formula	symmetry	case	theory	remark	result	expt.
MgMn2Hg2Te5	Imm2	-	r²SCAN50	not the ground state	maximum spin magnetic moment on a single atom 4.787 Bohr magnetons	-
hawleyite (cadmium monosulfide)	-	uniaxial strain ε = -1% along [001]	LAK	-	average volume per atom 26.5 Å³ per atom	unstrained CdS (F-43m): volume = 24.81 Å³/atom (diffraction)
ZrCoPtZn	F-43m	-	hybrid DFT (HSE06)	-	C44 80.18 GPa; maximum spin magnetic moment on a single atom 1.718 Bohr magnetons; polycrystalline Poisson's ratio ν (Hill average) 0.340; speed of sound (longitudinal, polycrystalline) 4.561 km/s; v_t (polycrystal) 2.247 km/s; Debye characteristic temperature from elastic data 300.1 K	-
BiSbTe3	P2/m	under an applied pressure of 1.5 GPa	PET-OMAD-S+D3(BJ) (machine-learned potential)	-	lowest zone-center optical phonon frequency (negative if imaginary) 44.08 1/cm	-